Tl2CaO4 (Cmcm): calculated and measured properties

Volume: calculated: r²SCAN 13.86 Å³/atom | experiment: 13.72 Å³/atom (diffraction)